When strontium tungstate (SrWO4) (space group P2/c) (-1.5% uniaxial strain along [001]) is calculated with MACE-MPA-0+D3(BJ) (machine-learned potential), the energy relative to the unstrained structure is 1.233 meV/atom and the uniaxial stress (+ tensile, − compressive) is -1.714 GPa.
When Au6LuY (space group Pmm2) (-0.75% uniaxial strain along [001]) is calculated with r2SCAN+SOC, the average volume per atom is 19.2 Å³ per atom.
When NbTaTi (space group P3m1) is calculated with sX-LDA, the calculated energy gap is 0.00 eV.
We ran PBEsol+DMFT on TiAsTe4 (space group P2/m) and found that its max. long-lived d moment (PM state) is 0.000 μ_B, its max. instantaneous d moment is 1.545 μ_B and its quasiparticle mass renormalisation is 1.037.
When CrMnPt6 (space group P4/mmm) is calculated with PBEsol+SOC, the DOS within ~0.2 eV of E_F is 1.080 states/eV per atom, the largest local magnetic moment (spin contribution) is 3.691 μ_B and the maximum absolute m_orb over all atomic sites is 0.175 μ_B.
When magnesium germanium phosphide (MgGeP2) (space group I-42d) (+1% biaxial strain in the (001) plane) is calculated with HSE06, the strong-absorption onset (α = 10 μm⁻¹) is 3.036 eV, the optical reflectivity at a wavelength of 589 nm is 25.80 %, the real part of the complex refractive index at 589 nm is 3.064, the k at 589 nm is 0.000, the real part of the complex refractive index at 193 nm is 2.149 and the k at 193 nm is 2.401.
When AlKSe2O8 (space group P-3m1) (at 8 GPa) is calculated with r2SCAN, the electron effective mass is 0.51 m_e.
When Mo3Ta2 (space group I4/mmm) is calculated with HSE06 (remark: without LO-TO splitting), the ω_max(Γ) is 271 cm^-1.
When InBN2 (space group C2/m) is calculated with HSE06@PBE, the calculated energy gap is 1.25 eV.
When CoMnP (space group P4/nmm) is calculated with PBEsol, the ρ is 7.261 g/cm3, the mean NN distance is 2.221 angstrom, the lattice constant a is 3.410 angstrom, the c lattice constant is 5.698 angstrom and the average distance from the Co site to its 8 nearest neighbors is 2.308 angstrom.
When ordered Zr0.2Ti0.8Se2 (space group P-3m1) (at 2 GPa) is calculated with HISS (remark: doubtful), the calculated energy gap is 0.29 eV.
We ran PET-MAD-S 1.6 (machine-learned potential) on Hf2Ta3Sb4 (space group Cm) and found that its formation enthalpy is -0.28 eV/atom.
When Al2In4PAs5 (space group P3m1) is calculated with PBEsol, the stiffness matrix element C13 is 33.25 GPa, the stiffness matrix element C33 is 126.4 GPa, the stiffness matrix element C44 is 24.52 GPa, the ν_VRH is 0.291, the theoretical Vickers hardness (H_v, empirical model) is 4.564 GPa and the aggregate compressional wave velocity V_P is 4.572 km s⁻¹.
We ran HSE06 on ScAuHg (space group P4/mmm) and found that its DOS within ~0.2 eV of E_F is 0.338 states/eV per atom.
When AgCu7 (space group Fm-3m) (on the lattice of Pd7Ag) is calculated with LAK, the DOS within ~0.2 eV of E_F is 0.334 states/eV per atom.
We ran PBEsol on FeMnTi2 (space group Pm-3m) and found that its volumetric magnetocrystalline anisotropy K_mc (positive for easy axis, negative for easy plane) is 0.000 MJ/m³, its μ_orb of the most magnetic element is 0.012 μ_B, its E − E(Fm-3m ordering) is -2.367 meV/atom, its ν_VRH is 0.307, its aggregate compressional wave velocity V_P is 6.799 km s⁻¹ and its v_t (polycrystal) is 3.585 km s⁻¹.
When Al5NiRu5Nb (space group I-4m2) is calculated with r2SCAN+rVV10, the average volume per atom is 13.4 Å³ per atom.
We ran r2SCAN on MnLi2Cl4 (space group I-4) and found that its largest local magnetic moment (spin contribution) is 4.472 μ_B.
Measurements on CrI2 (Cmc21) find a volume of 33.43 Å³/atom (diffraction). When CrI2 (space group Cmc21) is calculated with r2SCAN+D3(BJ), the average volume per atom is 33.5 Å³ per atom.
We ran r2SCAN on SrLa2SnO6 (space group R-3) and found that its electron effective mass is 0.52 m_e.
We ran r2SCAN+rVV10 on Al2CuPd6 (space group Fmmm) and found that its formation enthalpy is -0.62 eV/atom.
We ran BEEF-vdW on Co12MoTaTi2 (space group Fmm2) and found that its net spin moment is 0.50 μ_B/atom.
We ran PET-OMAD-S (machine-learned potential) on InTlHf2Sc4 (space group P4/mmm) (-0.75% biaxial strain in the (001) plane) and found that its energy relative to the unstrained structure is 0.341 meV/atom and its average in-plane stress (tensile positive) is -0.250 GPa.
When Co2NiPtAl4 (space group Pmm2) is calculated with LDA, the net spin moment is 0.04 μ_B/atom.